{"compound": "CO2-III", "system": "external pressure of 6 GPa", "experimental value": "CO2 (Pa-3) at ambient pressure: volume = 14.82 Å³/atom (150 K, diffraction)", "method": "PBEsol+D3", "volume [Å³/atom]": 10.4}
{"compound": "ZrGe2O6", "space_group": "P-31m, #162", "method": "PBEsol", "formation energy [eV/atom]": -2.35}
{"compound": "ordered MnPd2Si0.5Ge0.5", "space_group": "Amm2, #38", "system": "AFM stacking of FM (110) layers", "method": "PBEsol", "calculated band gap [eV]": 0.00}
{"compound": "SrNi2Si2", "space_group": "I4/mmm, #139", "method": "HSE06", "formation energy [eV/atom]": -0.51}